According to r2SCAN meta-GGA, SrOs2O6 in P-31m (biaxial ε∥ = +1%, (0001) plane) has a volume of 14.0 Å³ per atom.
According to TM, Au4Al3 in I4/mmm has a formation energy of -0.31 eV per atom.
According to MS1, Co2SbAsS2 in P2_1 has a hole mass (harmonic mean over directions) of 0.443 m_e and an energy of mixing from CoAsS and CoSbS in the Pca21 structure of 22.68 meV/atom.
According to HSE06 hybrid DFT, gamma-copper iodide has a density of 5.591 g/cm³, a mean distance to the nearest neighbour of 2.639 Å, a lattice constant a of 6.094 Å and a mean distance from the I site to its 4 nearest neighbours of 2.639 Å. In the lab, CuI (F-43m) shows a density of 5.67 g/cm³ (cubic, 298 K) and a = 6.054 Å (diffraction).
According to DFT (PBEsol), PtPdAgGa in P4mm has an elastic Debye temperature of 277.7 K.
According to DD-r2SCANH, ZrSiO4 (zirconium silicate) in I-4 (in the unit cell of TiSiO4) has a computed smallest direct gap of 8.997 eV.
According to HISS+SOC, ordered PbSe0.5Te0.5 in P-6m2 has a volume of 39.0 Å³ per atom.
According to DFT (PBEsol), LiRuAs in P-62m (remark: without LO-TO splitting) has a highest zone-center phonon frequency of 436 cm⁻¹.
At the evGW0@PBEsol level, SrLa2Se2F4 in I4/mmm shows a computed band gap of 3.23 eV.
According to GFN1-xTB (tight binding), Pb5SnTe6 in C2/m (+0.75% biaxial strain in the (100) plane) has an energy relative to the unstrained cell of 0.789 meV/atom and a mean in-plane stress, positive in tension of 0.586 GPa.
According to MS0, Ru3Sn2Si in Cmmm has a computed band gap of 0.00 eV.
According to DFT (PBEsol), Mg2CrSO8 in Amm2 has a formation energy of -2.14 eV per atom.